Simulation summary

- TaGaN2 (P3m1): DFT-PBEsol formation energy per atom -0.53 eV/atom
- delta-TiH₂: DFT-PBE formation energy per atom -0.49 eV/atom; vs experiment: formation enthalpy -144.4 kJ/mol (powder, experimental value quoted from a compilation)